- InCl3, sheet, on the lattice of InBr3: PBE0@PBE ionization potential 9.7 eV
- NbWTe4, sheet, +2% biaxial strain in its plane: DFT (PBE) average nearest-neighbour interatomic distance 2.765 Å, out-of-plane distance between the outermost atoms 3.753 Å, shortest Nb–neighbor distance in the first coordination shell 2.805 Å, maximum distance from Nb to its first-shell neighbors 2.846 Å
- CdAl2Se2Te2 (C2, No. 5), +3% biaxial strain in (001), no Poisson relaxation: PW91 (remark: doubtful) hole conductivity effective mass (directional harmonic mean) 0.376 m_e
- SnSiO4 (I41md), on the lattice of SnGeO4: DFT (PBE) lowest optical phonon frequency at Γ (imaginary shown as negative) -258.1 1/cm
- AlMoCo6 (P4/mmm): DFT (PBEsol) magnetic moment per atom 0.1 μ_B/atom
- WZ aluminum arsenide, at the lattice parameters of GaAs: r2SCAN meta-GGA bulk modulus K 78 GPa; vs measured: unstrained AlAs (zincblende, F-43m): bulk modulus = 77 GPa
- MoPt (P4/mmm, No. 123): WC calculated band gap 0.0 eV
- Zn5S3Se2 (R3m, No. 160), uniaxially strained by +2.4% along [1-100]: Stillinger-Weber (force field) average volume per atom 21 Å3/atom
- TiNbCo4 (F-43m, No. 216): r2SCAN meta-GGA (remark: doubtful) enthalpy of formation -0.1 eV per atom
- FeBiO3 (Pm-3m, No. 221): DFT (PBE) (remark: doubtful) density of states within about 0.2 eV of the Fermi energy 0.465 states/eV per atom
- Mn2Rh2SbIn3 (Pm, No. 6): DFT (PBE) average distance from the In site to its 6 nearest neighbors 2.811 Å
- PtNiGeSi (Pm, No. 6), +1% (100) biaxial strain: PET-OMat-S (machine-learned potential) energy relative to the unstrained structure 1.414 meV atom⁻¹, mean in-plane stress (negative in compression) 1.512 GPa
- LaAl2GaO6 (R3, No. 146), at the lattice parameters of InAl2GaO6: HSE06 hybrid DFT calculated band gap 6.2 eV
- zircon-type lutetium orthovanadate, uniaxially strained by +3% along [001]: r2SCAN meta-GGA average electron effective mass 1.19 m_e
- potassium fluorosilicate (Fm-3m, No. 225), -0.5% (111) biaxial strain: HSE06@PBE calculated band gap 10.5 eV; vs measured: unstrained K2SiF6 (Fm-3m): optical gap = 9.6 eV (powder, 7.3 K, exciton peak in synchrotron VUV luminescence excitation spectrum)
- GePb2O6 (C2, No. 5): GW (G₀W₀@PBE) calculated band gap 0.7 eV
- PbAl2ZrO6 (R32, No. 155): DFT (PBE) average volume per atom 11 Å3/atom
- MoAlN2 (P3m1, No. 156): DFT (PBE) (remark: without LO-TO splitting) maximum zone-center phonon frequency (no LO-TO splitting) 722 1/cm
- Hg4ZnS5 (I-4m2): Stillinger-Weber (force field) bulk modulus K 72 GPa
- MgCdZn2S4 (Pm, No. 6): DFT (PBE) calculated Eg^dir 1.850 eV
- FeNi2RuSi4 (Pm, No. 6), at 6 GPa: DFT (PBEsol) density of states within about 0.2 eV of the Fermi energy 0.390 states/eV per atom
- Pd3Ni3GeSi2 (Pm, No. 6): MACE-MPA-0 (machine-learned potential) enthalpy of formation -0.5 eV per atom
- GaAl3O6 (R3): PBE0 calculated Eg^dir 7.516 eV; vs measured: GaAl3O6 (alloy, R-3c): band gap = 7.88 eV (film, XPS energy-loss onset)
- Mg3ZnS2Se2 (I4/mmm, No. 139), uniaxially strained by +0.75% along [100]: DFT (PBEsol) calculated Eg^dir 1.136 eV